{"compound": "CeNi₆Si₂", "space_group": "Cmcm, no. 63", "method": "r2SCAN", "maximum on-site magnetic moment [μB]": 0.88, "magnetization [T]": 0.00, "Fermi-level spin polarization magnitude [%]": 0.0, "energy by which FM order is favored over the best competing order [meV per magnetic atom]": -5}
{"compound": "LaPd₃O", "space_group": "P4/nmm, no. 129", "method": "r2SCAN", "volume per atom [Å³ per atom]": 18}
{"compound": "ZnBe₃Se₄", "space_group": "Pmn2₁, no. 31", "method": "HSE06", "computed lowest direct bandgap [eV]": 3.99}
{"compound": "CrS", "space_group": "R-3", "method": "r²SCAN+rVV10", "maximum on-site magnetic moment [μB]": 3.22, "magnetization [T]": 0.00, "energy by which FM order is favored over the best competing order [meV per magnetic atom]": -116, "experiment": "CrS (monoclinic, C2/c): ordered moment = 3.4 μB (for Cr, neutron diffraction)"}
{"compound": "KLiP2O6", "space_group": "P21", "method": "r2SCAN", "volume per atom [Å³ per atom]": 14, "experiment": "KLiP2O6 (P21/c): volume = 13.83 Å³/atom (diffraction)"}
{"compound": "HfRuSi", "space_group": "P6̄2m, no. 189", "method": "PBE", "computed band gap [eV]": 0.0}
{"compound": "CsV₄Sb₁₂", "space_group": "Im3̄, no. 204", "system": "spin polarization neglected", "method": "r2SCAN", "enthalpy of formation [eV/atom]": 0.1}
{"compound": "CsRhSnO₄", "space_group": "Pmmn, no. 59", "method": "r²SCAN+rVV10", "volume per atom [Å³ per atom]": 17}
{"compound": "Na3MnCr3O8", "space_group": "R-3m", "method": "r²SCAN+U", "net magnetization [μB per atom]": 0.0}
{"compound": "Ba₂NiF₆", "space_group": "I4/mmm, no. 139", "method": "r²SCAN+rVV10", "maximum on-site magnetic moment [μB]": 1.66, "magnetization [T]": 0.00, "energy by which FM order is favored over the best competing order [meV per magnetic atom]": -81, "experiment": "ordered moment = 1.9 μB (tetragonal, for Ni, 4.2 K)"}
{"compound": "CaMgAg₂", "space_group": "Fm3̄m, no. 225", "method": "PBE", "net magnetization [μB per atom]": 0.0}
{"compound": "TmMoO₄Cl", "space_group": "C2/m, no. 12", "method": "r2SCAN", "remark": "4f moments left out", "net magnetization [μB per atom]": 0.0}
{"compound": "ordered ZrI₁.₅Br₀.₅", "space_group": "P2₁/m, no. 11", "method": "r²SCAN+rVV10", "volume per atom [Å³ per atom]": 31}
{"compound": "Y₅Sn₃", "space_group": "P6₃/mcm, no. 193", "method": "r2SCAN", "volume per atom [Å³ per atom]": 29, "experiment": "volume = 28.03 Å³/atom (diffraction)"}
{"compound": "SrBiO₂I", "space_group": "Cmcm, no. 63", "method": "r²SCAN+rVV10", "enthalpy of formation [eV/atom]": -2.1}
{"compound": "Ba₂Mn₂O₅", "space_group": "I4/mmm, no. 139", "system": "transition: Néel", "method": "r²SCAN+U fit to orders, Monte Carlo", "T_N (fit to magnetic configurations) [K]": 336}
{"compound": "Cs₃Fe₂Te₄F", "space_group": "Imm2, no. 44", "method": "r²SCAN linear response", "magnon bandwidth from linear-response theory [meV]": 132, "Curie-Weiss temperature from linear response [K]": -1036, "magnon velocity vm calculated by the linear-response method [km s⁻¹]": 58.9}
{"compound": "KTlMg2F6", "space_group": "Fm-3m", "method": "HSE06", "enthalpy of formation [eV/atom]": -3.2}
{"compound": "Cs₄BiSbCl₁₂", "space_group": "P4/mmm, no. 123", "method": "r²SCAN with spin-orbit coupling", "energy gap from the r2SCAN meta-GGA with spin-orbit interaction [eV]": 0.58}
{"compound": "TaRe2Si", "space_group": "Fm-3m", "method": "r2SCAN", "density [g cm⁻³]": 16.40, "energy above the convex hull of competing phases [meV per atom]": 161, "atomization energy per atom [eV/atom]": 7.19, "density of states at the Fermi level [per eV per atom]": 0.38}
{"compound": "Cs₂LiScI₆", "space_group": "Fm3̄m, no. 225", "method": "r2SCAN", "r2SCAN electronic dielectric constant": 4.00}
{"compound": "MnGeTe3", "space_group": "R-3", "method": "r²SCAN with spin-orbit coupling in second variation", "r2SCAN magnetic anisotropy constant K [MJ/m³]": -5.06, "E_MCA per magnetic atom from r2SCAN [meV]": -4.484, "μ_orb of the most magnetic atom (r2SCAN) [μB]": 0.048}
{"compound": "ThAsSe", "space_group": "P4/nmm", "method": "r2SCAN", "modulus of rigidity (G) [GPa]": 44, "E-modulus [GPa]": 114}
{"compound": "Sc₃ZrP₄", "space_group": "C2/m, no. 12", "method": "r2SCAN", "enthalpy of formation [eV/atom]": -1.7}